Benchmark for C12H10Cu2N4O8 (P21/c)

Volume. Calculations give 9.62 Å³/atom with r2SCAN+rVV10. Experiment gives 10.39 Å³/atom (293 K, diffraction).